DFT results

[PET-OMat-S (machine-learned potential)] Ru₂Fe₄Co₅Ni (I4/mmm): K0 = 169 GPa
[PET-OMat-S (machine-learned potential)] TiFeB₂ (Pmn2₁) (remark: not the ground state): K0 = 217 GPa
[GGA-PBE] cubic barium disilicide: K0 = 53 GPa; vs expt.: BaSi2 (Pnma): bulk modulus = 27.94 GPa (powder, high-pressure X-ray diffraction)
[MACE-MPA-0 (machine-learned potential)] CoNi₄Al₅ (P4/m): K0 = 174 GPa
[PET-OMAD-S (machine-learned potential)] ScTa₃Re₂ (Imm2): K0 = 203 GPa
[MACE-MPA-0 (machine-learned potential)] Al₃P₂As (C222): K0 = 94 GPa
[MACE-MPA-0 (machine-learned potential)] cubic perovskite potassium bismuthate (Pm-3m): K0 = 77 GPa
[PBE+D3(BJ)] cadmium chloride (P-3m1): K0 = 21 GPa
[GGA-PBEsol] MgAl₃Si₈ (R-3m): K0 = 77 GPa
[PET-MAD-S 1.6 (machine-learned potential)] Mg3CdO4 (Pm-3m): K0 = 154 GPa
[SevenNet-0 (machine-learned potential)] Sn3HgSeTe3 (Amm2): K0 = 22 GPa
[GGA-PBE] NiCuAl₂ (P4/mmm): K0 = 137 GPa
[SevenNet-l3i5 (machine-learned potential)] ordered Hg₀.₁₂₅Zn₀.₈₇₅Se (Pm): K0 = 54 GPa
[PET-OMAD-S (machine-learned potential)] ordered Cd₀.₂₅Mg₀.₇₅Te (Pm): K0 = 37 GPa
[MACE-MPA-0 (machine-learned potential)] HfZrNbGeO₈ (P222): K0 = 218 GPa
[EAM (force field)] Ta3Fe (Fm-3m): K0 = 173 GPa
[GGA-PBEsol] diamond-cubic Ge (Fd-3m): K0 = 68 GPa; vs expt.: bulk modulus = 77.2 GPa
[GGA-PBEsol] HfZrNbN3 (P3m1): K0 = 292 GPa
[PET-MAD-S 1.6+D3(BJ) (machine-learned potential)] Cd2MgZnTe4 (I-4): K0 = 42 GPa
[GGA-PBEsol] Na₂CdSnSe₄ (C2/m): K0 = 40 GPa
[r²SCAN] Mg4SnSiO8 (F-43m): K0 = 169 GPa
[GGA-PBEsol] HfTi₂N₃ (I4/mmm): K0 = 284 GPa
[PET-MAD-S 1.6 (machine-learned potential)] GaAlSbAs (I2₁2₁2₁): K0 = 58 GPa
[GGA-PBEsol] Li4TaBiNb2O12 (R3): K0 = 118 GPa